| Formula | Symmetry | Case | Theory | Remark | Result | observed |
|---|---|---|---|---|---|---|
| Sc4IrAg2Zn | R-3m | under 12 GPa | LDA | - | N(E) within ~0.2 eV of E_F 0.735 states/eV per atom | - |
| ScGeBiTe4 | - | sheet, +3% biaxial strain in its plane | LDA | doubtful | E_vac − E_CBM 5.24 eV | - |
| beta-cobalt | - | ε_[001] = -2%, uniaxial | HISS | - | N(E) within ~0.2 eV of E_F 0.425 states/eV per atom; spin polarization near the Fermi level -58.00 %; highest spin magnetic moment among all atomic sites 1.940 Bohr magnetons | Co (cubic close-packed (fcc), nanocrystalline, Fm-3m): ordered moment 1.8 μB (film, 21.6 nm, for Co, 300 K, SQUID magnetometry) |
| Fe4CoPd2Ni | I4/mmm | +2.4% equibiaxial strain in (001), other strain components zero | LDA | - | N(E) within ~0.2 eV of E_F 0.837 states/eV per atom; spin polarization near the Fermi level -53.94 %; highest spin magnetic moment among all atomic sites 2.732 Bohr magnetons; magnetocrystalline anisotropy energy E_MCA (positive favors an easy axis) 0.001 meV atom⁻¹; magnetocrystalline anisotropy constant K (K > 0 for an easy axis) 0.008 MJ/m³; element-resolved orbital moment for the most magnetic element 0.068 Bohr magnetons | - |
| cadmium stannate (Cd2SnO4) | Fddd | - | r2SCAN+D3(BJ) | - | formation energy -1.40 eV/atom | - |
| Sc4W3S | Cmmm | - | r2SCAN | - | formation energy 0.32 eV/atom | - |
| Mo2NbW5 | Cmmm | - | HSE06 | - | mean atomic volume 15.9 Å3/atom | - |
| LiBaBi | P63/mmc | - | SCAN0 | - | calculated E_g 1.76 eV | - |
| chromium titanium aluminum carbide (TiCr2AlC2) | P63/mmc | ε_[0001] = -1%, uniaxial | HISS | - | magnetization M 0.78 μ_B/atom | - |
| ordered Ga0.5Al0.5N | P3m1 | P3m1-type order, 50% pairs of dissimilar atoms | PET-OMAD-S (machine-learned potential) | - | energy per atom referenced to the P3m1-ordered phase with 25% unlike pairs -0.060 meV atom⁻¹ | - |
| C6H4ClNO2 | P1 | under 2 GPa | PBE0 | - | calculated E_g 4.72 eV | - |
| In2CuVS4 | Amm2 | - | PBEsol | - | formation energy -0.41 eV/atom | - |
| Na2TeF6 | P-31m | P-31m order with 33% unlike pairs | PBEsol | - | mean atomic volume 12.7 Å3/atom | - |
| GaSCl | R3m | - | N12 | - | calculated E_g 2.72 eV | - |
| La2Zn3Ag5 | C2 | - | r2SCAN | - | mean atomic volume 21.4 Å3/atom | - |
| VPt3Se4Te4 | P3m1 | AFM, alternating (0001) planes | rVV10 | - | N(E) within ~0.4 eV of E_F 0.486 states/eV per atom; highest spin magnetic moment among all atomic sites 1.631 Bohr magnetons; energy relative to the solution obtained from ferromagnetic initial spins 1.24 meV per V atom | - |
| C6H6Al2F2O4 | P-1 | - | rVV10 | - | frequency of the lowest Γ-point optical mode (negative values denote imaginary frequencies) 62.16 cm^-1 | - |
| NbW4V5 | P4/mmm | - | r2SCAN | - | bulk modulus B 236 GPa | - |
| Ga3AlP4 | Cm | - | LDA | - | hole effective mass (harmonic mean over directions) 0.285 m_0 | - |
| C4H5N2O3P | P21/c | - | HSE06+D3(BJ) | - | electron effective mass 2.70 m_0 | - |
| Sc3AuGa3Ge2 | P-62m | - | LDA | - | mean atomic volume 17.2 Å3/atom | - |
| Na2LaInSe4 | P2/m | - | HSE06 | - | formation energy -1.40 eV/atom | - |
| HfV3C3Si | R3m | - | r2SCAN | - | calculated E_g 0.00 eV | - |
| Ga4BP4Sb | R3m | - | PBEsol | - | mean atomic volume 19.8 Å3/atom | - |